Calculated properties

SbBO3 in P21/c / r2SCAN, of the electrons alone, at long wavelengths / refractive index 1.869 / birefringence 0.285
cristobalite-type PON in I2₁2₁2₁, #24 / HSE (remark: without LO-TO splitting) / top optical phonon 1315 cm-1
LuBr in R-3m, #166 / r2SCAN+rVV10 / volume 28.3 Å³/atom
Cu₃Ge in Cmmm, #65 / r²SCAN / volume 13.1 Å³/atom
V₃GeC in Cmcm, #63 / r2SCAN, from the optical spectrum / plasma energy of the free electrons 3.10 eV
Be₂LiF₅ in P2₁, #4 / r²SCAN (remark: without LO-TO splitting) / top optical phonon 914 cm-1
CdCuScP₂ in P3m1, #156 / r2SCAN+rVV10 / volume 18.3 Å³/atom
Zn₅CuMg₃ in P-3m1, #164, pH: 7 / a Pourbaix diagram (r2SCAN, with tabulated energies of ions and oxides) / driving force to decompose in water at pH 7 and 1.23 V 4.15 eV per atom / share of its atoms other than O and H that dissolve or leave as gas at pH 7 and 1.23 V 89 % / volume of the solids with oxygen that it turns into at pH 7 and 1.23 V, over its own 0.2
P3NSe3 in R3 / r2SCAN+rVV10 / density 3.63 g/cm³ / energy above competing phases 134 meV/atom / cohesive energy 3.39 eV/atom
ZrCuBaRbO₄ in P4/nmm, #129 / r²SCAN / density 5.31 g/cm³ / energy above competing phases 71 meV/atom / cohesive energy 5.54 eV/atom
Hg₂CN₂Cl₂ in P2₁/c, #14 / r²SCAN (remark: without LO-TO splitting) / top optical phonon 2130 cm-1
BeCoSi in P4/nmm, #129 / r²SCAN / density 4.85 g/cm³ / cohesive energy 4.60 eV/atom / states at Fermi level 0.309 per eV per atom
TlCaNa₂ in P4mm, #99 / r2SCAN+rVV10 / density 3.69 g/cm³ / energy above competing phases 60 meV/atom / cohesive energy 1.92 eV/atom / states at Fermi level 0.49 per eV per atom
Pd₂ScSi₂ in I4/mmm, #139 / r²SCAN / energy of formation -0.84 eV/atom
HfAl₃ZnN₅ in R3m, #160 / HSE / calculated band gap 0.76 eV
PtRbBr₃ in C2/m, #12 / r2SCAN+rVV10 / volume 33.0 Å³/atom
SbSeBr in P3m1, #156 / r2SCAN+rVV10 / mean electron mass 0.37 m_e
GaAg₃Te₂I₂ in P-4m2, #115 / r2SCAN+rVV10 / mean electron mass 0.16 m_e
WSc₂O₆ in P2₁2₁2₁, #19 / GGA-PBEsol / density 6.06 g/cm³
ZnCdGeSe₄ in I-4, #82 / r²SCAN / electronic permittivity by r2SCAN 7.09
CsBr₂Cl in P4/mmm, #123 / HSE / calculated least direct gap 2.95 eV
BaSrO2 in Pmmn / r²SCAN / mean electron mass 0.53 m_e
In₂CaNa₄ in C2/m, #12 / r²SCAN / density 2.93 g/cm³ / energy above competing phases 83 meV/atom / cohesive energy 1.77 eV/atom / states at Fermi level 0.37 per eV per atom
AgYCaS₃ in R3m, #160 / r²SCAN / calculated Kane energy of the transition across the least direct gap 0.00 eV